Computed values

Calculations on Li2 Na1 Rh3 S6 (space group R-3) (ε = +1.6% along [0001], all other strain components zero) with DSH yield a calculated energy band gap of 2.43 eV.
Calculations on Bi1 Ca1 Cu1 (space group Pnma) with SOGGA yield a lowest zone-centre optic mode frequency (negative when imaginary) of 43.67 cm^-1.
Calculations on H1 I1 Mn1 O1 (space group Pmc2_1) with DSH yield a calculated energy band gap of 2.67 eV.
With DFT (r2SCAN), we obtain for Be2 Cd3 S5 (space group Imm2) a formation enthalpy of -0.90 eV per atom.
Calculations on CrNbCN (space group P4/mmm) (+2.4% biaxial strain in the (001) plane) with DFT (PBEsol) yield a density of electronic states g(E) within roughly 0.4 eV on either side of the Fermi level of 0.370 states/eV per atom, a maximum atom-resolved spin moment of 2.451 μ_B, a strain energy per atom of 20.10 meV/atom and a direction-averaged in-plane stress σip (positive for tension) of 13.09 GPa.
Calculations on C28H22O2S4 (space group P2_1/c) with r2SCAN+D3(BJ) yield a lowest zone-centre optic mode frequency (negative when imaginary) of 19.10 cm^-1.
Calculations on C8H12O4 (space group P-1) with HSE06+D3 yield a calculated minimum vertical band gap of 5.088 eV.
With hybrid DFT (HSE06), we obtain for Ca4 Hg1 Pb2 (space group R-3m) a formation enthalpy of -0.63 eV per atom.
With LDA+U, we obtain for Hf1 O4 W1 (space group P-42_1m) a calculated energy band gap of 0.00 eV.
With hybrid DFT (HSE06), we obtain for antiperovskite Ca3SnO (space group Pm-3m) a calculated energy band gap of 0.45 eV.
Calculations on PuFe2 (space group P63/mmc) with DFT (PBEsol) yield a lowest zone-centre optic mode frequency (negative when imaginary) of -57.91 cm^-1.
With MACE-MPA-0 (machine-learned potential), we obtain for CrB-type LaGa (space group Cmcm) a formation enthalpy of -0.61 eV per atom.
With DFT (PBEsol), we obtain for Pb1 Se3 Sn1 Zn1 (space group I4mm) a V/N of 25.0 Å³ per atom.
Calculations on In6 Rh4 Sc3 Zr3 (space group Amm2) (pressure: 4 GPa) with SCAN+rVV10 yield a density of electronic states g(E) within roughly 0.4 eV on either side of the Fermi level of 0.521 states/eV per atom.
With RPA@r2SCAN, we obtain for phosphorus (space group R-3m) (initialized in the C2/m phase) an energy relative to the R-3m phase of -3.91 meV/atom.
Calculations on Co8 Ta1 Ti1 W2 (space group P3m1) with EAM (force field) yield a lowest zone-centre optic mode frequency (negative when imaginary) of 57.77 cm^-1.
With HLE17, we obtain for Pb2SnSTe2 (space group I4/mmm) a calculated minimum vertical band gap of 0.830 eV.
In experiments on unstrained ZrB2 (P6/mmm), the volume is 10.18 Å³/atom (diffraction). With hybrid DFT (HSE06), we obtain for AlB2-type zirconium diboride (uniaxial [0001] strain of +2%) a V/N of 10.3 Å³ per atom.
With WC, we obtain for Cu4 Se3 (space group I4_1/amd) (remark: doubtful: the average over energy may be far from the value at the Fermi level itself, and can even change the other way) a density of electronic states g(E) within roughly 0.4 eV on either side of the Fermi level of 0.390 states/eV per atom.
Calculations on rock salt indium arsenide (pressure: 3 GPa) with DFT-LDA yield a density of electronic states g(E) within roughly 0.2 eV on either side of the Fermi level of 0.515 states/eV per atom and an average electron speed at the Fermi level of 9.106 10⁵ m/s.
Calculations on In2 S1 Sn1 (space group I-42d) with DFT (r2SCAN) yield a formation enthalpy of -0.30 eV per atom.
Calculations on N3 V1 Zr2 (space group Immm) (uniaxial [100] strain of -0.5%) with DFT (PBEsol) yield a cell length a of 3.112 Å, a b-axis length of 4.466 Å, a c lattice constant of 9.359 Å, a mass density of 7.030 g/cm^3, a mean distance to the closest neighbouring atom of 2.171 Å and a shortest Zr nearest-neighbour distance of 2.187 Å.
With DFT (PBEsol), we obtain for V10Cr (space group C2/m) a Debye temperature from elastic wave velocities of 325.2 K.
Calculations on Mg2ScNi9 (space group R-3m) with PET-OMat-S (machine-learned potential) yield a lowest zone-centre optic mode frequency (negative when imaginary) of 96.62 cm^-1.